Simulation summary

At the rigid-ion Morse (force field) level, ordered Ba0.5Ca0.5TiO3 [P4mm, #99] (+1% uniaxial strain along [110]) shows a cell volume per atom of 12.2 A^3/atom.

At the B3LYP level, ordered Ge0.4Si0.6 [R3m, #160] (+3% biaxial strain in the (0001) plane) shows a calculated band-gap energy of 1.23 eV.

At the PBEsol level, TiMoCu6 [Pmm2, #25] shows a formation energy from the elements of 0.09 eV/atom.

At the PBEsol level, Cu4SnP10 [R3m, #160] shows a formation energy from the elements of -0.15 eV/atom.

At the PBE level, ordered Si2.5Ge0.5C2 [I-4, #82] (+1% biaxial strain in the (001) plane, other dimensions held) (remark: without LO-TO splitting) shows a highest-frequency Γ mode without LO–TO splitting of 728 cm^-1.

According to PBEsol, Cs2Au2Br5F [Fmm2] has a harmonic mean of the directional hole effective masses of 0.361 mₑ.

At the PBE level, Al3AsSb2 [P-4m2, #115] (+0.75% uniaxial strain along [001]) shows a cell volume per atom of 28.0 A^3/atom.

According to PBEsol, Fe2Ni [I4/mmm, #139] has a magnetic moment per atom of 1.92 μ_B/atom.

According to PBE0, rock-salt lanthanum monophosphide (+2.4% biaxial strain in the (001) plane, other dimensions held) (remark: doubtful: the step to a band edge, which was taken from another method's bands, may not hold here) has a calculated band-gap energy of 0.85 eV.

At the r2SCAN level, MnNiAlO4 [Imma] shows a largest on-site spin moment of 4.110 μB.

According to PBE, Li2BiNbO6 [R-3, #148] (remark: without LO-TO splitting) has a highest-frequency Γ mode without LO–TO splitting of 721 cm^-1.

According to r2SCAN, Th2SbN2 [I4/mmm, #139] (at 2 GPa) has a cell volume per atom of 22.2 A^3/atom. In experiments on Th2SbN2 (I4/mmm) at ambient pressure, the volume is 22.25 Å³/atom (diffraction).